At the r2SCAN level, zircon-type hafnium orthosilicate (-1% biaxial strain in the (100) plane) (remark: without LO-TO splitting) shows a maximum zone-center phonon frequency (no LO-TO splitting) of 1051 cm⁻¹. Experimentally, unstrained HfSiO4 (I41/amd) has a highest zone-centre phonon of 1018 cm⁻¹ (Raman spectroscopy).

At the MACE-MPA-0 (machine-learned potential) level, Ti3Ru4Cu (space group Pmmm) (remark: without LO-TO splitting) shows a maximum zone-center phonon frequency (no LO-TO splitting) of 278 cm⁻¹.

According to MACE-MPA-0 (machine-learned potential), cubic CoRuHfSi (space group F$\bar{4}$3m) (remark: without LO-TO splitting) has a maximum zone-center phonon frequency (no LO-TO splitting) of 273 cm⁻¹.

At the PET-OMat-S+D3(BJ) (machine-learned potential) level, tetragonal ZnAgCsTe$_2$ (space group I$\bar{4}$m2) (remark: without LO-TO splitting) shows a maximum zone-center phonon frequency (no LO-TO splitting) of 158 cm⁻¹.

According to PBEsol, monoclinic Ag$_2$B$_2$SeTe$_3$ (space group C2) (-1.5% biaxial strain in the (001) plane) (remark: without LO-TO splitting) has a maximum zone-center phonon frequency (no LO-TO splitting) of 569 cm⁻¹.

According to r2SCAN, rhombohedral GaNiSrBa (space group R3m) (at 2 GPa) (remark: without LO-TO splitting) has a maximum zone-center phonon frequency (no LO-TO splitting) of 208 cm⁻¹.

According to PBEsol, tetragonal Sn$_2$YIn (space group P4/mmm) (remark: without LO-TO splitting) has a maximum zone-center phonon frequency (no LO-TO splitting) of 160 cm⁻¹.

At the PBEsol level, rhombohedral ScCdSe$_2$ (space group R$\bar{3}$m) (remark: without LO-TO splitting) shows a maximum zone-center phonon frequency (no LO-TO splitting) of 269 cm⁻¹.

According to r2SCAN, cubic antiperovskite Ca$_3$GeO (at 4 GPa) (remark: without LO-TO splitting) has a maximum zone-center phonon frequency (no LO-TO splitting) of 391 cm⁻¹.

At the HSE06 level, BaSi2 (space group P6/mmm) (remark: without LO-TO splitting) shows a maximum zone-center phonon frequency (no LO-TO splitting) of 448 cm⁻¹. Experimentally, BaSi2 (orthorhombic, Pnma) has a highest zone-centre phonon of 486 cm⁻¹ (film, Raman microscopy).

At the r2SCAN+D3(BJ) level, trigonal HfSeTe (space group P3m1) (at 3 GPa) (remark: without LO-TO splitting) shows a maximum zone-center phonon frequency (no LO-TO splitting) of 226 cm⁻¹.

According to PBEsol, tetragonal ZnRu$_2$V (space group P4/mmm) (remark: without LO-TO splitting) has a maximum zone-center phonon frequency (no LO-TO splitting) of 257 cm⁻¹.

According to HSE06, W (space group P6/mmm) (remark: without LO-TO splitting) has a maximum zone-center phonon frequency (no LO-TO splitting) of 172 cm⁻¹.

According to PBEsol, CrB-type yttrium monosilicide (-4.5% uniaxial strain along [010]) (remark: without LO-TO splitting) has a maximum zone-center phonon frequency (no LO-TO splitting) of 375 cm⁻¹.

At the PBEsol level, rhombohedral Al$_3$ScN$_4$ (space group R3m) (-0.75% biaxial strain in the (0001) plane) (remark: without LO-TO splitting) shows a maximum zone-center phonon frequency (no LO-TO splitting) of 812 cm⁻¹.

According to r2SCAN, trigonal BiSrAsO$_6$ (space group P312) (remark: without LO-TO splitting) has a maximum zone-center phonon frequency (no LO-TO splitting) of 662 cm⁻¹.